Computed values

Formula & Symmetry & Method & Result & experiment \\
\hline
B2 ZrRu & - & LDA & atomic volume 16.6 Å3/atom & volume = 17.16 Å³/atom (diffraction) \\
Au$_2$S & Pn-3m & HSE06 & calculated direct band gap 2.461 eV & - \\
Ti$_2$VC$_2$N & I4mm & PBEsol & min. optical phonon freq. at Γ (imag. as negative) 238.8 cm^-1 & - \\
TaMoCO & P3m1 & PBEsol & ρ$_{0λ}$ along c 25.43 10⁻¹⁶ Ω m²; ν$_{VRH}$ 0.333; aggregate compressional wave velocity V$_P$ 5.875 km s⁻¹; transverse elastic wave velocity in the polycrystal 2.939 km s⁻¹; Debye temperature from elastic constants 445.5 K & - \\
Nb2SiAs & P63/mmc & PET-OMAD-S (machine-learned potential) & B$_0$ 149 GPa & - \\
rock-salt MgSe & - & PW91 & calculated direct band gap 2.439 eV & MgSe (zinc blende, F-43m): band gap = 4.05 eV (300 K) \\
B1 MgS & - & HSE06@PBE & calculated E$_g$ 3.88 eV & - \\
HfRuPtSi2 & I-4m2 & PBE+SOC & density of states within about 0.2 eV of the Fermi energy 0.350 states/eV per atom & - \\